formula; space group; case; functional; remark; result; observed
Mn2BrI5; Amm2; -; vdW-DF-cx; -; "density of electronic states g(E) within roughly 0.4 eV on either side of the Fermi level 0.679 states/eV per atom; spin polarization P close to the Fermi level 76.57 %; largest atomic spin magnetic moment 3.950 Bohr magnetons"; -
Bi2SSe2; R3m; sheet, 1 layer; HSE06+D3; doubtful; ionisation energy 6.78 eV; -
Pt9TiSc2; P4/mmm; neutral Sc-site vacancy, 24-atom cell, from the pure elements; LDA; doubtful: it includes the strain energy of another functional's geometry; formation enthalpy 6.36 eV; -
Rh2TaMg; P4/mmm; (110) surface, 10.7 Å film; r2SCAN; -; electron work function 4.47 eV; -
Ni3V; -; (10-10) film, about 8 Å thick, with Pd for the outermost Ni; HSE06; -; density of electronic states g(E) within roughly 0.2 eV on either side of the Fermi level 0.430 states/eV per atom; -
wolframite-type magnesium molybdate; -; (001) surface, 7.3 Å film; HSE06; -; "mean nearest-neighbour (NN) spacing 1.811 Å; separation of the film's two opposite outermost atomic planes 6.853 Å; min. internuclear distance 1.733 Å"; -
Fe4PtPd3; Cmmm; -; PBEsol; -; "density of electronic states g(E) within roughly 0.4 eV on either side of the Fermi level 0.744 states/eV per atom; spin polarization P close to the Fermi level -49.37 %; largest atomic spin magnetic moment 2.934 Bohr magnetons"; -
Pb3CoZr5; P63/mcm; Al replacing Co, 1 in 4; rev-vdW-DF2; doubtful: it includes the strain energy of another functional's geometry; substitution energy E_sub -0.39 eV; -
β-tungsten diphosphide; -; (100) surface, 7.9 Å film; r2SCAN; -; density of electronic states g(E) within roughly 0.2 eV on either side of the Fermi level 0.725 states/eV per atom; -
lead dioxide (PbO2); Pnma; Sn replacing Pb, 1 in 8; PBEsol; -; density of electronic states g(E) within roughly 0.4 eV on either side of the Fermi level 0.503 states/eV per atom; -
Mn2FeC6N6; P-31m; neutral N-on-C antisite, 30-atom cell; PBEsol; -; "total spin magnetic moment of the cell 1 Bohr magnetons; largest atomic spin magnetic moment 4.148 Bohr magnetons"; -
LiAlSi2O6; C222; -; LDA; -; mean atomic volume 13.0 A^3/atom; LiAlSi2O6 (C2/c): volume = 9.71 Å³/atom (293 K, diffraction)
Ti2Zn5Si; Pbam; -; HSE06; -; theoretical band gap Eg 0.00 eV; -
VTi2WC4; R-3m; -; LDA; -; density of electronic states g(E) within roughly 0.4 eV on either side of the Fermi level 0.380 states/eV per atom; -
SrHOI; P63mc; (11-20) surface, 10.5 Å film; HISS; -; theoretical band gap Eg 5.10 eV; -
Pd4BiAs3; Imm2; (010) surface, 18.0 Å film; HSE06; -; electron work function 5.10 eV; -